{"compound": "Cs2Ta2Se3S3", "space_group": "P3m1", "system": "2 + 2 superlattice", "method": "r2SCAN", "D_calc [g cm⁻³]": 5.263, "mean nearest-neighbour (NN) spacing [Å]": 2.660, "unit cell dimension a [Å]": 7.569, "c-axis lattice parameter [Å]": 12.22, "mean bond length at the S site for 2-fold coordination [Å]": 2.489, "mean bond length at the Se site for 2-fold coordination [Å]": 2.617}
{"compound": "ordered Mg0.5Zn0.5O", "space_group": "P3m1", "method": "PBEsol", "D_calc [g cm⁻³]": 4.260, "mean nearest-neighbour (NN) spacing [Å]": 1.973, "unit cell dimension a [Å]": 3.267, "c-axis lattice parameter [Å]": 5.131, "mean bond length at the Mg site for 4-fold coordination [Å]": 1.971}
{"compound": "Al4SbAsBi2", "space_group": "P-4m2", "system": "2/2 SL", "method": "PBEsol", "D_calc [g cm⁻³]": 5.207, "mean nearest-neighbour (NN) spacing [Å]": 2.630, "unit cell dimension a [Å]": 4.339, "c-axis lattice parameter [Å]": 24.48, "mean bond length at the Sb site for 4-fold coordination [Å]": 2.667, "mean bond length at the As site for 4-fold coordination [Å]": 2.538}
{"compound": "Ga2AlInP4", "space_group": "P222", "system": "3 + 3 superlattice", "method": "PBE", "D_calc [g cm⁻³]": 3.797, "mean nearest-neighbour (NN) spacing [Å]": 2.410, "unit cell dimension a [Å]": 5.611, "b lattice parameter [Å]": 5.630, "c-axis lattice parameter [Å]": 16.82, "mean bond length at the Al site for 4-fold coordination [Å]": 2.391}
{"compound": "Nb2PSbS2", "space_group": "Cm", "method": "PBE", "D_calc [g cm⁻³]": 5.732, "mean nearest-neighbour (NN) spacing [Å]": 2.512, "unit cell dimension a [Å]": 8.843, "b lattice parameter [Å]": 3.318, "c-axis lattice parameter [Å]": 8.020, "∠(a, c) of the conventional cell [deg]": 97.47}
{"compound": "Ga2AlInO6", "space_group": "Pm", "system": "2/2 SL", "method": "PBEsol", "D_calc [g cm⁻³]": 5.658, "mean nearest-neighbour (NN) spacing [Å]": 1.889, "unit cell dimension a [Å]": 5.929, "b lattice parameter [Å]": 3.092, "c-axis lattice parameter [Å]": 12.40, "∠(a, c) of the conventional cell [deg]": 103.1}
{"compound": "AgPb", "space_group": "P4/nmm", "system": "2/2 SL", "method": "PBEsol", "D_calc [g cm⁻³]": 11.28, "mean nearest-neighbour (NN) spacing [Å]": 2.940, "unit cell dimension a [Å]": 3.425, "c-axis lattice parameter [Å]": 7.903, "mean bond length at the Pb site for 12-fold coordination [Å]": 3.350, "mean bond length at the Ag site for 12-fold coordination [Å]": 3.092}
{"compound": "IrPt", "space_group": "R-3m", "system": "1/1 SL", "method": "PBEsol", "D_calc [g cm⁻³]": 22.12, "mean nearest-neighbour (NN) spacing [Å]": 2.732, "unit cell dimension a [Å]": 2.747, "c-axis lattice parameter [Å]": 13.35, "mean bond length at the Pt site for 12-fold coordination [Å]": 2.740, "mean bond length at the Ir site for 12-fold coordination [Å]": 2.740}
{"compound": "Zr2NbNiSi4", "space_group": "Pm", "method": "PBE", "D_calc [g cm⁻³]": 5.830, "mean nearest-neighbour (NN) spacing [Å]": 2.491, "unit cell dimension a [Å]": 5.173, "b lattice parameter [Å]": 3.763, "c-axis lattice parameter [Å]": 6.610, "∠(a, c) of the conventional cell [deg]": 98.86}
{"compound": "MoWSi2C4", "space_group": "P3m1", "system": "1/1 SL", "method": "PBEsol", "D_calc [g cm⁻³]": 6.914, "mean nearest-neighbour (NN) spacing [Å]": 1.927, "unit cell dimension a [Å]": 3.090, "c-axis lattice parameter [Å]": 11.15, "mean bond length at the W site for 4-fold coordination [Å]": 2.045, "mean bond length at the Mo site for 4-fold coordination [Å]": 2.042}
{"compound": "NiRuSi4", "space_group": "P4/mmm", "system": "1/1 SL", "method": "PBEsol", "D_calc [g cm⁻³]": 5.425, "mean nearest-neighbour (NN) spacing [Å]": 2.354, "unit cell dimension a [Å]": 3.844, "c-axis lattice parameter [Å]": 5.636, "mean bond length at the Ni site for 8-fold coordination [Å]": 2.339, "mean bond length at the Ru site for 8-fold coordination [Å]": 2.429}
{"compound": "RhNiCu", "space_group": "P3m1", "method": "PBEsol", "D_calc [g cm⁻³]": 10.40, "mean nearest-neighbour (NN) spacing [Å]": 2.503, "unit cell dimension a [Å]": 2.589, "c-axis lattice parameter [Å]": 6.193, "mean bond length at the Rh site for 12-fold coordination [Å]": 2.585}
{"compound": "Hf2SeTe3", "space_group": "P3m1", "method": "PBE+D3(BJ)", "D_calc [g cm⁻³]": 8.241, "mean nearest-neighbour (NN) spacing [Å]": 2.802, "unit cell dimension a [Å]": 3.828, "c-axis lattice parameter [Å]": 13.00, "mean bond length at the Hf site for 6-fold coordination [Å]": 2.820}
{"compound": "Cd2ZnSe3", "space_group": "P3m1", "method": "PBEsol", "D_calc [g cm⁻³]": 5.566, "mean nearest-neighbour (NN) spacing [Å]": 2.537, "unit cell dimension a [Å]": 4.189, "c-axis lattice parameter [Å]": 10.35, "mean bond length at the Se site for 4-fold coordination [Å]": 2.575}
{"compound": "Hf3ZrSi2N2", "space_group": "Pm", "method": "PBEsol", "D_calc [g cm⁻³]": 10.01, "mean nearest-neighbour (NN) spacing [Å]": 2.295, "unit cell dimension a [Å]": 5.464, "b lattice parameter [Å]": 3.268, "c-axis lattice parameter [Å]": 6.855, "∠(a, c) of the conventional cell [deg]": 105.7}
{"compound": "CoPtCu", "space_group": "Imm2", "method": "PBEsol", "D_calc [g cm⁻³]": 14.14, "mean nearest-neighbour (NN) spacing [Å]": 2.561, "unit cell dimension a [Å]": 2.657, "b lattice parameter [Å]": 3.614, "c-axis lattice parameter [Å]": 7.769, "mean bond length at the Cu site for 12-fold coordination [Å]": 2.602}
{"compound": "InAlSbAs", "space_group": "P3m1", "system": "3 + 3 superlattice", "method": "r2SCAN", "D_calc [g cm⁻³]": 4.875, "mean nearest-neighbour (NN) spacing [Å]": 2.614, "unit cell dimension a [Å]": 4.315, "c-axis lattice parameter [Å]": 21.45, "mean bond length at the As site for 4-fold coordination [Å]": 2.604, "mean bond length at the Sb site for 4-fold coordination [Å]": 2.716}
{"compound": "Cd4TeSSe2", "space_group": "P3m1", "system": "3/3 SL", "method": "r2SCAN", "D_calc [g cm⁻³]": 5.396, "mean nearest-neighbour (NN) spacing [Å]": 2.641, "unit cell dimension a [Å]": 4.371, "c-axis lattice parameter [Å]": 42.81, "mean bond length at the S site for 4-fold coordination [Å]": 2.600, "mean bond length at the Te site for 4-fold coordination [Å]": 2.788}
{"compound": "CdMgZn2Se2S2", "space_group": "P-42m", "system": "2 + 2 superlattice", "method": "PBE", "D_calc [g cm⁻³]": 4.231, "mean nearest-neighbour (NN) spacing [Å]": 2.459, "unit cell dimension a [Å]": 5.747, "c-axis lattice parameter [Å]": 11.63, "mean bond length at the Se site for 4-fold coordination [Å]": 2.547, "mean bond length at the S site for 4-fold coordination [Å]": 2.456}
{"compound": "BaSrTiRuO6", "space_group": "P4mm", "system": "1/1 SL", "method": "PBE", "D_calc [g cm⁻³]": 6.149, "mean nearest-neighbour (NN) spacing [Å]": 2.137, "unit cell dimension a [Å]": 3.972, "c-axis lattice parameter [Å]": 8.044, "mean bond length at the Sr site for 12-fold coordination [Å]": 2.786, "mean bond length at the Ba site for 12-fold coordination [Å]": 2.855}
{"compound": "LaYGe4", "space_group": "P6/mmm", "system": "1 + 1 superlattice", "method": "r2SCAN", "D_calc [g cm⁻³]": 6.319, "mean nearest-neighbour (NN) spacing [Å]": 2.773, "unit cell dimension a [Å]": 4.386, "c-axis lattice parameter [Å]": 8.176, "mean bond length at the La site for 12-fold coordination [Å]": 3.314, "mean bond length at the Y site for 12-fold coordination [Å]": 3.196}
{"compound": "ordered AlAs0.5P0.5", "space_group": "R3m", "system": "2/2 SL", "method": "PBEsol", "D_calc [g cm⁻³]": 3.064, "mean nearest-neighbour (NN) spacing [Å]": 2.398, "unit cell dimension a [Å]": 3.942, "c-axis lattice parameter [Å]": 38.63, "mean bond length at the P site for 4-fold coordination [Å]": 2.391, "mean bond length at the As site for 4-fold coordination [Å]": 2.438}
{"compound": "hcp Pd", "space_group": "P63/mmc", "method": "PBE", "D_calc [g cm⁻³]": 11.45, "mean nearest-neighbour (NN) spacing [Å]": 2.774, "unit cell dimension a [Å]": 2.774, "c-axis lattice parameter [Å]": 4.630, "mean bond length at the Pd site for 12-fold coordination [Å]": 2.795, "expt.": "Pd (Fm-3m): density 12.02 g/cm³ (wrought metal)"}
{"compound": "Ba6PNBi2", "space_group": "P-6m2", "system": "2 + 2 superlattice", "method": "PBE", "D_calc [g cm⁻³]": 5.433, "mean nearest-neighbour (NN) spacing [Å]": 3.055, "unit cell dimension a [Å]": 7.934, "c-axis lattice parameter [Å]": 14.43, "mean bond length at the N site for 6-fold coordination [Å]": 2.750, "mean bond length at the P site for 6-fold coordination [Å]": 3.015}
{"compound": "ordered In0.5Ga0.5Sb", "space_group": "P3m1", "system": "3/3 SL", "method": "r2SCAN", "D_calc [g cm⁻³]": 5.542, "mean nearest-neighbour (NN) spacing [Å]": 2.727, "unit cell dimension a [Å]": 4.474, "c-axis lattice parameter [Å]": 22.20, "mean bond length at the In site for 4-fold coordination [Å]": 2.799, "mean bond length at the Ga site for 4-fold coordination [Å]": 2.706}
{"compound": "FeB-type hafnium monosilicide", "method": "r2SCAN", "D_calc [g cm⁻³]": 10.16, "mean nearest-neighbour (NN) spacing [Å]": 2.576, "unit cell dimension a [Å]": 6.860, "b lattice parameter [Å]": 3.771, "c-axis lattice parameter [Å]": 5.222, "mean bond length at the Hf site for 7-fold coordination [Å]": 2.744, "expt.": "density 10.27 g/cm³ (FeB type), a = 6.889, b = 3.772, c = 5.223 Å (diffraction, on the paper's own axes)"}
{"compound": "Ta2WCo", "space_group": "Fm-3m", "method": "PBE", "D_calc [g cm⁻³]": 15.79, "mean nearest-neighbour (NN) spacing [Å]": 2.744, "unit cell dimension a [Å]": 6.336, "mean bond length at the W site for 8-fold coordination [Å]": 2.744}
{"compound": "lithium gallium selenide", "space_group": "P-3m1", "method": "PBEsol", "D_calc [g cm⁻³]": 5.151, "mean nearest-neighbour (NN) spacing [Å]": 2.632, "unit cell dimension a [Å]": 3.715, "c-axis lattice parameter [Å]": 6.327, "mean bond length at the Se site for 6-fold coordination [Å]": 2.667, "expt.": "LiGaSe2 (Pna21): density 4.24 g/cm³ (single crystal, calculated from X-ray cell)"}
{"compound": "NiAgCu2Al2", "space_group": "P4mm", "system": "2/2 SL", "method": "PBE", "D_calc [g cm⁻³]": 7.123, "mean nearest-neighbour (NN) spacing [Å]": 2.552, "unit cell dimension a [Å]": 3.026, "c-axis lattice parameter [Å]": 17.70, "mean bond length at the Ag site for 14-fold coordination [Å]": 2.881, "mean bond length at the Ni site for 14-fold coordination [Å]": 2.687}
{"compound": "hexagonal close-packed titanium", "method": "PBEsol", "D_calc [g cm⁻³]": 4.763, "mean nearest-neighbour (NN) spacing [Å]": 2.840, "unit cell dimension a [Å]": 2.897, "c-axis lattice parameter [Å]": 4.591, "mean bond length at the Ti site for 12-fold coordination [Å]": 2.869, "expt.": "density 4.5 g/cm³ (α, hexagonal), a = 2.95, c = 4.65 Å (α (hcp))"}
{"compound": "Au2Pd2In3Sn", "space_group": "Pmm2", "method": "PBE", "D_calc [g cm⁻³]": 10.81, "mean nearest-neighbour (NN) spacing [Å]": 2.813, "unit cell dimension a [Å]": 3.494, "b lattice parameter [Å]": 4.364, "c-axis lattice parameter [Å]": 10.78, "mean bond length at the Pd site for 9-fold coordination [Å]": 2.863}
{"compound": "nickel monoboride", "space_group": "Pnma", "method": "PBEsol", "D_calc [g cm⁻³]": 7.332, "mean nearest-neighbour (NN) spacing [Å]": 1.947, "unit cell dimension a [Å]": 5.421, "b lattice parameter [Å]": 2.959, "c-axis lattice parameter [Å]": 3.925, "mean bond length at the Ni site for 7-fold coordination [Å]": 2.135, "expt.": "NiB (CrB type, Cmcm): density 7.13 g/cm³"}